Computed values

Compound  Space group  Case  Functional  Remark  Result  expt.
WMoS2Se2  P3m1, #156  -  vdW-DF-cx  doubtful: it includes the strain energy of another functional's geometry  formation energy per atom -0.83 eV per atom  -
CdI2-type HfSe2  -  +0.8% uniaxial strain along [11-20]  PET-MAD-S 1.6+D3(BJ) (machine-learned potential)  without LO-TO splitting  top zone-centre optical mode 227 cm⁻¹  -
strontium iridium manganese oxide Sr4IrMnO8  P4/mmm, #123  -  PBE+U  -  net magnetic moment μ 0.27 μ_B/atom  -
potassium manganese chloride K3Mn2Cl7  I4/mmm, #139  -  r2SCAN meta-GGA  doubtful: it includes the strain energy of another functional's geometry  formation energy per atom -1.93 eV per atom  -
barium strontium hafnium oxide BaSrHf2O6  Fm-3m, #225  -  DFT (PBE)  doubtful: it includes the strain energy of another functional's geometry  total energy minus that of the P4/mmm configuration in which 33% of pairs are unlike 4.036 meV per atom  -
Hf4Sn2SiGeO16  Pmmm, #47  -0.5% uniaxial strain along [010]  PET-OMat-S (machine-learned potential)  -  volume per atom 11.7 Å^3/atom  -
CdB4Si  Pmmm, #47  -  DFT (PBEsol)  -  formation energy per atom 0.52 eV per atom  -
indium gallium aluminum selenide In2GaAlSe6  P-6m2, #187  at 0.5 GPa  PET-MAD-S 1.6+D3(BJ) (machine-learned potential)  -  volume per atom 24.0 Å^3/atom  -
BaTiPCl  R3m, #160  -  PET-OMat-S (machine-learned potential)  -  volume per atom 25.0 Å^3/atom  -
Na2NiTiO4  P2/m  +1.5% biaxial strain in the (100) plane  DFT (PBE)  -  calculated energy band gap 1.01 eV  -
Sc-Gd compound ScGd  Pm-3m, #221  -  DFT-LDA  not the ground state  net magnetic moment μ 3.55 μ_B/atom  -
Li6SiWTe8  P-42m  -0.8% biaxial strain in the (001) plane  DFT (PBE)  -  energy relative to the unstrained structure 0.261 meV per atom; ⟨σ∥⟩ (tension positive) -0.144 GPa  -
W-Mo compound W4Mo3  I4mm, #107  -  r2SCAN meta-GGA  -  electronic density of states near the Fermi level (within about 0.2 eV) 0.697 states/eV per atom  -
TiIrO4  P21/c  -1.5% uniaxial strain along [001], other dimensions held  DFT (PBEsol)  -  electronic density of states near the Fermi level (within about 0.4 eV) 0.373 states/eV per atom; energy relative to the unstrained structure 2.980 meV per atom; stress along the uniaxial loading direction (positive for tension) -5.747 GPa  -
platinum silicide Pt2Si  P63/mmc, #194  at 4 GPa  DFT (PBEsol)  -  volume strain εV -1.954 %  -
GeSi3  R3m, #160  -  optB88-vdW  -  volume per atom 21.1 Å^3/atom  -
GeSiC  Imm2, #44  -1% biaxial strain in the (001) plane  GFN1-xTB (tight binding)  -  volume per atom 15.2 Å^3/atom  -
SnCdSe2  P4/mmm  -  r2SCAN meta-GGA  -  volume per atom 24.9 Å^3/atom  -
tantalum vanadium molybdenum oxide TaVMoO8  Cm, #8  -1.5% biaxial strain in the (100) plane  DFT (PBEsol)  -  volume per atom 13.0 Å^3/atom  -
Cs2Cu3VF12  C2/m  -  PBE+U  -  maximum site-projected spin moment 0.990 μ_B  -
chalcopyrite LiInSe2  I-42d, #122  -  DFT (PBE)  -  density 4.295 g/cm^3; avg. NN distance rNN 2.588 angstrom; lattice parameter a 6.044 angstrom; cell parameter along the c axis 11.84 angstrom; mean bond length between the Li site and its 4 nearest neighbours 2.576 angstrom  a = 5.807, c = 11.81 Å (powder); LiInSe2 (orthorhombic, Pna21): density = 4.47 g/cm³
rorisite (CaFCl)  -  +1.2% biaxial strain in the (100) plane  AM05  -  volume per atom 17.4 Å^3/atom  unstrained CaFCl (P4/nmm): volume = 17.23 Å³/atom (diffraction)
tantalum titanium palladium silicide TaTiPd2Si4  Pm, #6  at 10 GPa  DFT (PBE)  -  electronic density of states near the Fermi level (within about 0.2 eV) 0.406 states/eV per atom  -
yttrium scandium indium nitride Y2ScInN4  C2/m, #12  -  DFT (PBEsol)  -  bulk elastic modulus 179 GPa  -